| formula | space group | case | method | remark | result | lab value |
|---|---|---|---|---|---|---|
| trigonal HfZr₃S₇Se | P3m1 | neutral Se(S) (site 3 of 7), calculated in a cell of 36 atoms | PBE0-1/3 | - | calculated maximum gap around the Fermi energy 2.477 eV; calculated highest occupied to lowest unoccupied eigenvalue gap 2.477 eV | - |
| Mg2Cr3GaS8 | R-3m | neutral Mg vacancy, 28-atom cell, from the pure elements | r2SCAN+rVV10 | not the ground state; doubtful: it includes the strain energy of another functional's geometry | formation enthalpy 4.99 eV | - |
| monoclinic MgZn₄ | C2/m | - | r2SCAN-L | doubtful | average DOS within approximately ±0.4 eV of the Fermi level 0.309 states/eV per atom | - |
| orthorhombic LaFe₂PN (100) | Cmcm | thickness t = 3.7 Å | DFT-HSE06 | - | calculated bandgap energy 0.00 eV | - |
| tetragonal Sr₄CaS₅ (100) | I4/mmm | thickness t = 8.4 Å | DFT-r2SCAN | - | conduction band minimum below the vacuum level 1.64 eV | - |
| orthorhombic CaAg₂Ga (100) | Pnma | thickness t = 7.7 Å | MS-B86bl | doubtful | average DOS within approximately ±0.2 eV of the Fermi level 0.454 states/eV per atom | - |
| cubic WIr₃ | Pm3̄m | Mo(W), substituted fraction x = 1/8 | DFT-PBEsol | - | ΔE_sub 0.01 eV | - |
| tetragonal cupric oxide (CuO) | P4₂/mmc | Sb(Cu), substituted fraction x = 1/16 | DFT-r2SCAN | - | unit-cell parameter a 2.931 Å; c lattice constant 5.170 Å; average distance from the dopant site to its 4 nearest neighbors 2.098 Å; change in average atomic volume 3.427 % | - |
| monoclinic Ti₈Ir₂Ga (100) | C2/m | thickness t = 11.3 Å | DFT-HSE06 | - | calculated bandgap energy 0.00 eV | - |
| cubic AuCu₄Sn | F4̄3m | In(Sn), substituted fraction x = 1/4 | DFT-PBEsol | doubtful | ΔE_sub -0.14 eV | - |
| Cs2OsCl6 | Fm-3m | (111) surface, 11.7 Å film | DFT-r2SCAN | - | work function φ 4.90 eV | - |
| rhombohedral Sr₂CuO₂Br | R3̄m | - | DFT-HSE06 | - | calculated maximum gap around the Fermi energy 4.216 eV; calculated highest occupied to lowest unoccupied eigenvalue gap 4.216 eV | - |
| cubic Sc₄As₃Se | Pm3̄m | neutral Seᵢ, calculated in a cell of 32 atoms | DFT-r2SCAN | - | average DOS within approximately ±0.4 eV of the Fermi level 0.200 states/eV per atom | - |
| CoPt₃Ni₃ | - | thin (010)-oriented layer, ≈7-Å-thick layer with the outermost Pt substituted by Pd, indices in the ordered crystal's lattice basis | DFT-r2SCAN | - | work function φ 4.94 eV | - |
| hexagonal W₂MoS₄Se₂ | P6̄m2 | vanadium replacing Mo, substituted fraction x = 1/4 | HSE06+D3(BJ) | - | calculated maximum gap around the Fermi energy 1.051 eV; calculated highest occupied to lowest unoccupied eigenvalue gap 0.000 eV | - |
| rhombohedral Sc₄RhPt₂Zn (101̄0) | R3̄m | thickness t = 6.6 Å | DFT (LDA) | - | calculated bandgap energy 0.00 eV | - |
| pyrolusite (manganese dioxide) | - | - | DFT-HSE06 | - | highest spin magnetic moment among all atomic sites 2.540 Bohr magnetons | ordered moment 2.34 μB (rutile, for Mn, neutron scattering) |
| Hf2S3 | C2/m | (010) surface, 21.2 Å film | DFT-HSE06 | - | calculated bandgap energy 0.00 eV | - |
| CaGeO3 perovskite | Pnma | (100) surface, 10.6 Å film | DFT-r2SCAN | - | mean nearest-neighbour (NN) spacing 1.937 Å; distance between the top and bottom atomic planes of the slab 9.998 Å; shortest nearest-neighbor distance 1.751 Å | - |
| orthorhombic Pd₂Ge₃ (001) | Pnma | thickness t = 9.5 Å | DFT-r2SCAN | - | surface energy 1.13 J/m^2 | - |
| trigonal MgPbSnS₃ | P3m1 | Ge(Sn), substituted fraction x = 1/4 | TM | - | calculated maximum gap around the Fermi energy 0.285 eV; calculated highest occupied to lowest unoccupied eigenvalue gap 0.285 eV | - |
| monoclinic rhodium diantimonide (RhSb₂) | P2₁/c | (001) surface, thickness t = 12.0 Å | DFT-PBEsol | - | surface energy 1.01 J/m^2 | - |
| trigonal HfTi₃As₂P₂ (112̄0) | P3m1 | thickness t = 3.6 Å | DFT-PBEsol | - | average DOS within approximately ±0.2 eV of the Fermi level 0.590 states/eV per atom | - |
| Mg4VN4 | P-43m | C substituting for N, 25% C | r2SCAN+rVV10 | - | total magnetization of the cell 0.000 Bohr magnetons; highest spin magnetic moment among all atomic sites 0.000 Bohr magnetons | - |